Calculated properties

Ru$_{2}$CuAl [Pmn2$_{1}$, #31]
functional: PET-OMat-S (machine-learned potential)
bulk elastic modulus: 206 GPa

TiSiO$_{4}$ (titanium orthosilicate) [Cmmm, #65], (010) facet, 9.4 Å thick
functional: PET-OMAD-S (machine-learned potential)
surface energy γ: 1.30 J m⁻²

MoSiC2 [P63mc], neutral Si vacancy, 32-atom cell
functional: DFT-PBE
density of electronic states g(E) within roughly 0.4 eV on either side of the Fermi level: 0.399 states/eV per atom

K$_{3}$Mn$_{2}$Cl$_{7}$ [I4/mmm, #139], neutral chlorine-site vacancy (site 3 of 3), 24-atom supercell
functional: DFT-PBE
M$_{tot}$ per cell: 19 μB
highest spin magnetic moment among all atomic sites: 4.093 μB

NiSiAs [F-43m], Ga substituting for Si, 1 in 8
functional: PET-OMat-S (machine-learned potential)
substitution energy E$_{sub}$: -0.50 eV

BiSbTe$_{3}$ [P2/m, #10], two-dimensional (2D) nanosheet, 2-layer slab
functional: optB88-vdW
E$_{vac}$ − E$_{VBM}$: 4.93 eV

BaCl$_{2}$ (barium dichloride), (10$\bar{1}$0) thin film, t ≈ 14 Å, outermost Cl atoms replaced with Br
functional: HSE06@PBE
E$_{vac}$ − E$_{VBM}$: 7.79 eV

Au4Al5Ga3 [P-43m]
functional: PBE+D3(BJ)
density of electronic states g(E) within roughly 0.4 eV on either side of the Fermi level: 0.290 states/eV per atom

δ′-dititanium nitride [I4$_{1}$/amd, #141]
functional: DFT-PBEsol
atomic volume: 12.3 Å³ per atom
experimental value: volume 12.58 Å³/atom (diffraction)

ordered WS$_{0.5}$Se$_{1.5}$ [P3m1, #156], neutral tungsten-site vacancy (next to 3 S and 3 Se), 24-atom supercell
functional: DFT-PBE
remark: doubtful
M$_{tot}$ per cell: 0.376 μB
highest spin magnetic moment among all atomic sites: 0.085 μB

InGa$_{2}$As$_{2}$Bi [P3m1, #156], tellurium replacing bismuth, 1 out of 4
functional: DFT (LDA)
density of electronic states g(E) within roughly 0.4 eV on either side of the Fermi level: 0.205 states/eV per atom

alpha-titanous chloride [R$\bar{3}$, #148], neutral hydrogen interstitial, 32-atom supercell
functional: PBE+D3(BJ)
displacement d$_{max}$ of the most displaced host atom: 0.319 Å

hcp metallic silver, substitutional indium impurity, doped with 6.25% indium
functional: DFT-PBE
a-axis lattice constant: 2.942 Å
unit-cell parameter c: 4.833 Å
average distance from the impurity site to the 12 nearest atoms: 2.967 Å
ΔV$_{atom}$/V$_{atom}$: 1.294 %

ZnTe [F-43m], (110) surface, 15.0 Å film
functional: PW91
remark: doubtful: it includes the strain energy of another functional's geometry
surface energy γ: 0.25 J m⁻²
experimental value: surface energy 0.56 J/m² ((110) face, fracture energy, fracture experiments)

RuGeS [Pmn2$_{1}$, #31]
functional: PET-OMat-S (machine-learned potential)
bulk elastic modulus: 142 GPa

CuTi$_{2}$S$_{4}$ [I4$_{1}$/amd, #141], platinum replacing titanium, 1 out of 8
functional: DFT-PBE
remark: doubtful: it includes the strain energy of another functional's geometry
substitution energy E$_{sub}$: 3.30 eV

WMo2 [P-3m1], (10-10) surface, 7.6 Å film
functional: EAM (force field)
surface energy γ: 2.56 J m⁻²

Ga2NP [Pmn21]
functional: MACE-MPA-0 (machine-learned potential)
E$_{form}$: -0.23 eV atom⁻¹

ordered Hf$_{0.25}$Zr$_{0.5}$Ti$_{0.25}$O$_{2}$ [I$\bar{4}$, #82], neutral zirconium-site vacancy (4-fold site), relative to the pure elements, supercell of 24 atoms
functional: DFT-PBEsol
remark: doubtful: it includes the strain energy of another functional's geometry
formation energy: 16.31 eV

Hg2Zn3S4Se [Imm2], (010) surface, 4.0 Å film
functional: DFT-PBEsol
calculated E$_{gap}$: 1.51 eV

ordered GaSe$_{0.625}$S$_{0.375}$ [P3m1, #156], iron replacing gallium (site 7 of 8), 1 out of 24
functional: DFT (LDA)
remark: doubtful: it includes the strain energy of another functional's geometry
substitution energy E$_{sub}$: 2.41 eV

Co3Pd [Imm2], (100) surface, 7.7 Å film
functional: DFT-PBE
remark: doubtful: it includes the strain energy of another functional's geometry
surface energy γ: 2.27 J m⁻²

CoFe (11$\bar{2}$0) surface [P$\bar{6}$m2, #187], 6.2 Å thick
functional: MEAM (force field)
surface energy γ: 2.31 J m⁻²

Ba2SrPbTi4O12 [Cm]
functional: MACE-MPA-0 (machine-learned potential)
atomic volume: 13.1 Å³ per atom